Na2Te2O5 (C2/c): theory against experiment

Volume. Calculations give 15.19 Å³/atom with r²SCAN, 15.66 Å³/atom with HSE06 and 14.72 Å³/atom with r2SCAN+rVV10. In the lab it is 15.02 Å³/atom (diffraction).